DFT results

At the vdW-DF2 level, rhodochrosite (manganese carbonate) shows a site-resolved spin magnetic moment of Mn of 4.22 μB. Experiment gives it an ordered moment of 5 μB (calcite, for Mn).

According to PBE0, BaMnO3 (P63mc) has a site-resolved spin magnetic moment of Mn of 2.54 μB. As measured, BaMnO3 (P63/mmc) has an ordered moment of 1.31 μB (for Mn, 1.7 K, neutron powder diffraction).

At the DFT (r2SCAN) level, CaMn₂O₄ marokite shows a site-resolved spin magnetic moment of Mn of 3.19 μB. When it is measured, the ordered moment is 3.6 μB (orthorhombic, for Mn, 4.2 K).

According to DFT (r2SCAN), Mn3Sn (P63/mmc) has a site-resolved spin magnetic moment of Mn of 3.92 μB. Experiment gives Mn3Sn (P63/mmc) an ordered moment of 3 μB (hexagonal, AB-stacked breathing kagome, for Mn, neutron diffraction).

According to RPBE, rutile-type manganese(II) fluoride has a site-resolved spin magnetic moment of Mn of 4.24 μB. In experiments on it, the ordered moment is 5.12 μB (for Mn, neutron powder diffraction).

At the optB86b-vdW level, MnPd (Pm3̄m, no. 221) shows a site-resolved spin magnetic moment of Mn of 3.71 μB. Experimentally, MnPd (CuAuI type, P4/mmm) has an ordered moment of 4.4 μB (for Mn, 298 K, neutron diffraction).

According to MS2, Ni2In-type MnPtGa has a site-resolved spin magnetic moment of Mn of 3.82 μB.

At the optB86b-vdW level, pyrite-type manganese disulfide shows a site-resolved spin magnetic moment of Mn of 1.05 μB. When MnS2 (Pa-3) is measured, the ordered moment is 5 μB (for Mn, 4.2 K).

At the DFT (r2SCAN) level, manganese phosphorus trisulfide (C2/m, no. 12) shows a site-resolved spin magnetic moment of Mn of 4.36 μB. Experiment gives MnPS3 (C2/m) an ordered moment of 4.43 μB (monoclinic layered, antiferromagnetic, for Mn, neutron powder diffraction).

At the r2SCAN with its own U and V level, rock-salt manganese sulfide (r2SCAN-optimized structure) shows a site-resolved spin magnetic moment of Mn of 4.51 μB. As measured, it has an ordered moment of 5 μB (α, for Mn, 4.2 K).

According to AM05, 2-manganese tetraphosphide (P1̄, no. 2) has a site-resolved spin magnetic moment of Mn of 0.00 μB.

At the r2SCAN+rVV10 level, orthopyroxene-type manganese metagermanate shows a site-resolved spin magnetic moment of Mn of 4.13 μB. When it is measured, the ordered moment is 4.37 μB (orthorhombic, for Mn, 1.1 K, Mn I site).

At the vdW-DF3-opt2 level, terbium manganite (Pnma, no. 62) (remark: 4f moments left out) shows a site-resolved spin magnetic moment of Mn of 2.99 μB. Experimentally, it has an ordered moment of 3.9 μB (single crystal, for Mn, 15 K, neutron diffraction).

According to r2SCAN+D3, galaxite (manganese aluminate) (remark: D3 may have made this false) has a site-resolved spin magnetic moment of Mn of 3.94 μB. In the lab, it shows an ordered moment of 3.58 μB (spinel, for Mn, 4.2 K, tetrahedral site, inversion 0.042, not corrected for inversion, neutron diffraction).

At the B3LYP level, helvite (Be₃Mn₄Si₃O₁₂S) shows a site-resolved spin magnetic moment of Mn of 4.10 μB.

According to vdW-DF3-opt2, Mn3O4 (I41/amd) has a site-resolved spin magnetic moment of Mn of 3.67 μB. In experiments on Mn3O4 (I41/amd), the ordered moment is 3.05 μB (hausmannite, for Mn, 29 K, octahedral B site).